Simulation summary

## Al2Ru3Y (P6/mmm)
PBEsol results
a-axis length: 5.413 Å
c-axis length: 3.916 Å

## Ni2InBi (Pmn21)
PBE results
a-axis length: 4.073 Å
b: 6.552 Å
c-axis length: 5.354 Å
density: 10.26 g cm⁻³
mean nearest-neighbour distance: 2.635 Å
min. internuclear distance: 2.562 Å

## Cd2CaSb2 (P-3m1)
PBEsol results
a-axis length: 4.642 Å
c-axis length: 7.495 Å
experiment: a = 4.649, c = 7.597 Å (diffraction)

## HgCd2S3 (Imm2), indium incorporated on the cadmium sublattice (In_Cd), (001)-oriented, in-plane biaxial strain of -0.75%, 1 of 10 sites doped
PBEsol results
a-axis length: 4.104 Å
b: 12.30 Å
c-axis length: 5.954 Å
average nearest-neighbor distance at the 4-coordinate dopant site: 2.501 Å
ΔV/V (per-atom volumes): 0.917 %

## Al5AgTa2 (P4/mmm), platinum incorporated on the silver sublattice (Pt_Ag), site fraction 1/4
r2SCAN results
a-axis length: 3.895 Å
c-axis length: 8.539 Å
average nearest-neighbor distance at the 12-coordinate dopant site: 2.942 Å
ΔV/V (per-atom volumes): -0.316 %

## SnGeF4 (P21)
rVV10 results
a-axis length: 5.336 Å
b: 4.604 Å
c-axis length: 8.041 Å
density: 4.494 g cm⁻³
mean nearest-neighbour distance: 2.031 Å
conventional unit cell angle β: 90.22 degrees

## ScAl3C3 (P63/mmc), Pb substituting for Al (4-fold site), 1 in 24
PBE results
a-axis length: 3.376 Å
c-axis length: 16.91 Å
average nearest-neighbor distance at the 4-coordinate dopant site: 2.249 Å
ΔV/V (per-atom volumes): 1.643 %

## NaCl-type tin(II) selenide, antimony incorporated on the selenium sublattice (Sb_Se), x_Sb = 12.5%
PBE results
remark: doubtful: the k-mesh, or the interpolation on it, may be too coarse
a-axis length: 6.050 Å
average nearest-neighbor distance at the 6-coordinate dopant site: 3.041 Å
ΔV/V (per-atom volumes): 0.129 %

## K2Sb2HfS6 (P-3)
PBEsol results
a-axis length: 6.762 Å
c-axis length: 7.317 Å
density: 3.969 g cm⁻³
mean nearest-neighbour distance: 2.671 Å
min. internuclear distance: 2.547 Å

## ZrSc2As2Se2 (Pmmm), tin incorporated on the scandium sublattice (Sn_Sc) (next to 4 As and 2 Se), 25% Sn doping, +4.5% biaxial strain in the (010) plane ({001} in the parent tetragonal cell)
PBEsol results
a-axis length: 5.318 Å
b: 5.576 Å
c-axis length: 5.607 Å
average nearest-neighbor distance at the 6-coordinate dopant site: 2.897 Å
ΔV/V (per-atom volumes): 0.605 %

## Ga3Te2Se, 2D slab
PBEsol results
a-axis length: 3.970 Å
b: 22.97 Å
thickness excluding van der Waals radii: 5.506 Å

## MoSeTe (P-6m2), vanadium incorporated on the molybdenum sublattice (next to 6 Se), site fraction 1/8
rev-vdW-DF2 results
a-axis length: 3.423 Å
c-axis length: 13.39 Å
average nearest-neighbor distance at the 6-coordinate dopant site: 2.516 Å
ΔV/V (per-atom volumes): -0.795 %

## Zn3Mg2S5 (Cm), nitrogen incorporated on the sulfur sublattice (N_S) (site 1 of 5), site fraction 1/15
r2SCAN results
a-axis length: 6.633 Å
b: 3.849 Å
c-axis length: 15.87 Å
average nearest-neighbor distance at the 4-coordinate dopant site: 2.006 Å
ΔV/V (per-atom volumes): -3.483 %

## MnV3Ta2 (R-3m), titanium incorporated on the tantalum sublattice (Ti_Ta), x_Ti = 25%
PBEsol results
a-axis length: 4.969 Å
c-axis length: 11.83 Å
average nearest-neighbor distance at the 16-coordinate dopant site: 2.914 Å
ΔV/V (per-atom volumes): -0.681 %

## plumbous oxide (P4/nmm)
rVV10 results
a-axis length: 4.081 Å
c-axis length: 4.991 Å
density: 8.917 g cm⁻³
mean nearest-neighbour distance: 2.364 Å
average spacing between neighboring layers: 4.991 Å
experiment: a = 3.964 Å (litharge (red, α, B10 type)), density 9.14 g/cm³ (litharge)

## MoWN2 (Pmc21), titanium incorporated on the molybdenum sublattice (Ti_Mo), site fraction 1/8
r2SCAN results
a-axis length: 2.851 Å
b: 5.001 Å
c-axis length: 5.655 Å
average nearest-neighbor distance at the 6-coordinate dopant site: 2.177 Å
ΔV/V (per-atom volumes): -0.367 %

## 2H-molybdenum(IV) sulfide, tellurium incorporated on the sulfur sublattice (Te_S), site fraction 1/16
PBE+D3(BJ) results
a-axis length: 3.166 Å
c-axis length: 12.30 Å
average nearest-neighbor distance at the 3-coordinate dopant site: 2.693 Å
ΔV/V (per-atom volumes): 2.929 %

## MoGeO4 (Cmmm)
PBE results
remark: not the ground state
a-axis length: 6.557 Å
b: 6.710 Å
c-axis length: 2.890 Å
density: 6.075 g cm⁻³
mean nearest-neighbour distance: 1.937 Å
min. internuclear distance: 1.920 Å

## B3P2N (Cmc21), sulfur incorporated on the nitrogen sublattice (S_N), site fraction 1/8
PBEsol results
a-axis length: 9.058 Å
b: 5.174 Å
c-axis length: 4.949 Å
average nearest-neighbor distance at the 4-coordinate dopant site: 1.884 Å
ΔV/V (per-atom volumes): 2.396 %

## AlInCu2O4 (P-3m1), magnesium incorporated on the copper sublattice (Mg_Cu), site fraction 1/8
PBEsol results
a-axis length: 3.066 Å
c-axis length: 11.63 Å
average nearest-neighbor distance at the 2-coordinate dopant site: 1.903 Å
ΔV/V (per-atom volumes): 1.212 %

## Pd3P, (010) slab, around 7 Å in thickness
PBEsol results
a-axis length: 5.131 Å
b: 6.022 Å
mean nearest-neighbour distance: 2.283 Å
thickness excluding van der Waals radii: 5.990 Å

## zinc tin diphosphide (Fdd2)
r2SCAN results
a-axis length: 7.988 Å
b: 7.993 Å
c-axis length: 11.31 Å
density: 4.526 g cm⁻³
mean nearest-neighbour distance: 2.414 Å
mean bond length at the P site for 4-fold coordination: 2.449 Å
experiment: ZnSnP2 (chalcopyrite, I-42d): density 4.527 g/cm³ (X-ray)

## Cr2Nb2CN (P4mm), aluminum incorporated on the chromium sublattice (Al_Cr) (next to 1 C), site fraction 1/8
PBEsol results
a-axis length: 3.051 Å
c-axis length: 7.221 Å
mean separation between the doped site and its nearest neighbour (NN): 2.071 Å
ΔV/V (per-atom volumes): 1.037 %

## GaAl3O6 (R3), zirconium incorporated on the gallium sublattice (Zr_Ga), site fraction 1/4
PBEsol results
a-axis length: 4.886 Å
c-axis length: 13.17 Å
average nearest-neighbor distance at the 6-coordinate dopant site: 2.127 Å
ΔV/V (per-atom volumes): 2.713 %

## K2MnS2 (Ibam), Br substituting for S, 12.5% Br
PBEsol results
a-axis length: 6.953 Å
b: 12.61 Å
c-axis length: 6.032 Å
average nearest-neighbor distance at the 2-coordinate dopant site: 2.715 Å
ΔV/V (per-atom volumes): 0.426 %

## RuMo (P-6m2)
PBE results
a-axis length: 2.765 Å
c-axis length: 4.447 Å

## Co7Zr4Si6 (Im-3m), tin incorporated on the silicon sublattice (Sn_Si), x_Sn = 16.7%
PBEsol results
a-axis length: 7.754 Å
average nearest-neighbor distance at the 10-coordinate dopant site: 2.743 Å
ΔV/V (per-atom volumes): 3.857 %

## Zn2MgO3 (Cm)
LDA results
a-axis length: 16.68 Å
b: 3.222 Å
c-axis length: 5.116 Å
density: 4.906 g cm⁻³
mean nearest-neighbour distance: 1.949 Å
conventional unit cell angle β: 90.00 degrees

## MnP-type platinum monosilicide
PBEsol results
a-axis length: 5.572 Å
b: 3.609 Å
c-axis length: 5.922 Å
density: 12.45 g cm⁻³
mean nearest-neighbour distance: 2.422 Å
mean bond length at the Si site for 8-fold coordination: 2.603 Å
experiment: a = 5.93 Å (oP8, on the paper's own axes), density 12.394 g/cm³ (MnP type, X-ray density)

## Ta2Nb3N5 (Amm2)
PBE results
a-axis length: 2.889 Å
b: 14.79 Å
c-axis length: 5.121 Å
density: 10.79 g cm⁻³
mean nearest-neighbour distance: 2.227 Å
min. internuclear distance: 2.219 Å

## SrBiO2Cl (Cmcm), Se substituting for Cl, 25% Se
r2SCAN results
a-axis length: 5.773 Å
b: 12.71 Å
c-axis length: 5.622 Å
average nearest-neighbor distance at the 16-coordinate dopant site: 3.632 Å
ΔV/V (per-atom volumes): 2.584 %

## C14 Fe2Sc, copper incorporated on the iron sublattice (Cu_Fe) (site 1 of 2), x_Cu = 12.5%
PBEsol results
a-axis length: 4.820 Å
c-axis length: 8.025 Å
average nearest-neighbor distance at the 6-coordinate dopant site: 2.488 Å
ΔV/V (per-atom volumes): 1.153 %